Computed values

Task: estimate the HISS result for HfAg$_{2}$ (space group P4/nmm, #129) (remark: without LO-TO splitting).
Answer: highest phonon wavenumber at q = 0 (without LO–TO splitting) 168 cm^-1

Task: estimate the hybrid DFT (HSE06) result for SrSnN2 (space group I-42d) (remark: without LO-TO splitting).
Answer: highest phonon wavenumber at q = 0 (without LO–TO splitting) 696 cm^-1

Task: estimate the DFT (PBEsol) result for In2AlGaP3As (space group Cm) (-1% biaxial strain in the (010) plane) (remark: without LO-TO splitting).
Answer: highest phonon wavenumber at q = 0 (without LO–TO splitting) 405 cm^-1

Q: What does DFT (r2SCAN) give for Ge$_{3}$Si$_{6}$C (space group Cm, #8) (-3% [001] uniaxial strain) (remark: without LO-TO splitting)?
A: The highest phonon wavenumber at q = 0 (without LO–TO splitting) is 663 cm^-1.

Q: What does DFT (PBEsol) give for 6H-SiC (space group P63mc) (remark: without LO-TO splitting)?
A: The highest phonon wavenumber at q = 0 (without LO–TO splitting) is 933 cm^-1.
Experiment gives SiC (3C (zinc blende), F-43m) a highest zone-centre phonon of 797.5 cm⁻¹ (292 K, FTIR reflectance).

Task: estimate the DFT (PBEsol) result for vacancy-ordered double perovskite Cs$_{2}$SnBr$_{6}$ (remark: without LO-TO splitting).
Answer: highest phonon wavenumber at q = 0 (without LO–TO splitting) 206 cm^-1
Experimentally, it has a highest zone-centre phonon of 222 cm⁻¹ (298 K, nu3 (t1u) mode).

Task: estimate the DFT (r2SCAN) result for GaAl2B2N5 (space group Cm) (remark: without LO-TO splitting).
Answer: highest phonon wavenumber at q = 0 (without LO–TO splitting) 1009 cm^-1

Q: What does PET-OMat-S (machine-learned potential) give for LaNiSn (space group P63/mmc) (remark: without LO-TO splitting)?
A: The highest phonon wavenumber at q = 0 (without LO–TO splitting) is 189 cm^-1.

Task: estimate the DFT (PBEsol) result for TiNi5 (space group Cmmm) (-3% uniaxial strain along [001]) (remark: without LO-TO splitting).
Answer: highest phonon wavenumber at q = 0 (without LO–TO splitting) 291 cm^-1

Task: estimate the hybrid DFT (HSE06) result for YAgOSe (space group R$\bar{3}$m, #166) (remark: without LO-TO splitting).
Answer: highest phonon wavenumber at q = 0 (without LO–TO splitting) 498 cm^-1

Q: What does hybrid DFT (HSE06) give for LaZrCu2Sb2 (space group P-3m1) (remark: without LO-TO splitting)?
A: The highest phonon wavenumber at q = 0 (without LO–TO splitting) is 232 cm^-1.

Task: estimate the hybrid DFT (HSE06) result for ordered Sr$_{0.5}$Ba$_{0.5}$Br (space group R$\bar{3}$m, #166) (with the lattice vectors of SrCaBr$_{2}$) (remark: without LO-TO splitting).
Answer: highest phonon wavenumber at q = 0 (without LO–TO splitting) 145 cm^-1

Q: What does DFT (PBEsol) give for Al3P2As (space group P3m1) (remark: without LO-TO splitting)?
A: The highest phonon wavenumber at q = 0 (without LO–TO splitting) is 434 cm^-1.

Task: estimate the DFT (r2SCAN) result for rhombohedral BaTiO$_{3}$ (remark: without LO-TO splitting).
Answer: highest phonon wavenumber at q = 0 (without LO–TO splitting) 525 cm^-1
When it is measured, the highest zone-centre phonon is 522 cm⁻¹ (single crystal, Raman scattering).

Task: estimate the DFT (PBEsol) result for Ba3CaMg2 (space group P4/mmm) (remark: without LO-TO splitting).
Answer: highest phonon wavenumber at q = 0 (without LO–TO splitting) 158 cm^-1

Task: estimate the GFN1-xTB (tight binding) result for W$_{2}$Mo$_{2}$S$_{7}$Se (space group P3m1, #156) (remark: doubtful: it relaxed to a cell whose proportions differ from the given one's by over 8%; without LO-TO splitting).
Answer: highest phonon wavenumber at q = 0 (without LO–TO splitting) 444 cm^-1

Q: What does DFT (r2SCAN) give for Ta$_{2}$NbRu (space group P4/mmm, #123) (remark: without LO-TO splitting)?
A: The highest phonon wavenumber at q = 0 (without LO–TO splitting) is 254 cm^-1.

Q: What does SevenNet-0+D3(BJ) (machine-learned potential) give for HgO (space group P3221) (remark: without LO-TO splitting)?
A: The highest phonon wavenumber at q = 0 (without LO–TO splitting) is 535 cm^-1.

Task: estimate the DFT (r2SCAN) result for TiVNi$_{6}$ (space group Cmmm, #65) (remark: without LO-TO splitting).
Answer: highest phonon wavenumber at q = 0 (without LO–TO splitting) 294 cm^-1

Q: What does DFT (PBEsol) give for rhombohedral LiIrSe2 (space group R-3m) (at the lattice parameters of LiIrS2) (remark: without LO-TO splitting)?
A: The highest phonon wavenumber at q = 0 (without LO–TO splitting) is 284 cm^-1.

Task: estimate the PET-OMat-S (machine-learned potential) result for BeCd$_{4}$Se$_{3}$Te$_{2}$ (space group Imm2, #44) (remark: without LO-TO splitting).
Answer: highest phonon wavenumber at q = 0 (without LO–TO splitting) 426 cm^-1

Q: What does PET-MAD-S 1.6 (machine-learned potential) give for Cd$_{2}$Sn$_{2}$SSe$_{2}$Te (space group Pmm2, #25) (with the lattice vectors of Sn$_{2}$Pb$_{2}$SSe$_{2}$Te) (remark: without LO-TO splitting)?
A: The highest phonon wavenumber at q = 0 (without LO–TO splitting) is 213 cm^-1.

Task: estimate the PET-MAD-S 1.6 (machine-learned potential) result for NaSrGaF$_{6}$ (space group P312, #149) (remark: without LO-TO splitting).
Answer: highest phonon wavenumber at q = 0 (without LO–TO splitting) 531 cm^-1

Task: estimate the PET-OMAD-S (machine-learned potential) result for BeTe (space group P4$_{2}$/mnm, #136) (remark: without LO-TO splitting).
Answer: highest phonon wavenumber at q = 0 (without LO–TO splitting) 509 cm^-1
When BeTe (F-43m) is measured, the highest zone-centre phonon is 461 cm⁻¹ (film, Raman scattering).

Task: estimate the DFT (PBEsol) result for Cd2Zn3S3Se2 (space group Imm2) (+1% biaxial strain in the (010) plane) (remark: without LO-TO splitting).
Answer: highest phonon wavenumber at q = 0 (without LO–TO splitting) 301 cm^-1

Q: What does DFT (r2SCAN) give for GeSi$_{5}$C$_{6}$ (space group Pmm2, #25) (remark: without LO-TO splitting)?
A: The highest phonon wavenumber at q = 0 (without LO–TO splitting) is 912 cm^-1.

Q: What does DFT (r2SCAN) give for LaCoAl$_{4}$Ge$_{2}$ (space group R$\bar{3}$m, #166) (remark: without LO-TO splitting)?
A: The highest phonon wavenumber at q = 0 (without LO–TO splitting) is 341 cm^-1.

Q: What does PET-OMat-S (machine-learned potential) give for VWAl (space group Cmcm) (remark: without LO-TO splitting)?
A: The highest phonon wavenumber at q = 0 (without LO–TO splitting) is 381 cm^-1.

Task: estimate the rVV10 result for MoTeS$_{4}$ (space group P2/m, #10) (+1% equibiaxial strain in (100)) (remark: doubtful: it relaxed to a cell whose proportions differ from the given one's by over 8%; without LO-TO splitting).
Answer: highest phonon wavenumber at q = 0 (without LO–TO splitting) 295 cm^-1

Q: What does PET-MAD-S 1.6 (machine-learned potential) give for MoAs$_{2}$ (space group C2/m, #12) (applied [001]–[010] shear of +6.75%) (remark: without LO-TO splitting)?
A: The highest phonon wavenumber at q = 0 (without LO–TO splitting) is 278 cm^-1.

Task: estimate the DFT (r2SCAN) result for Au$_{2}$GeSSe$_{2}$ (space group Imm2, #44) (remark: without LO-TO splitting).
Answer: highest phonon wavenumber at q = 0 (without LO–TO splitting) 270 cm^-1

Task: estimate the DFT (PBEsol) result for β1-Ni$_{3}$Si (remark: without LO-TO splitting).
Answer: highest phonon wavenumber at q = 0 (without LO–TO splitting) 337 cm^-1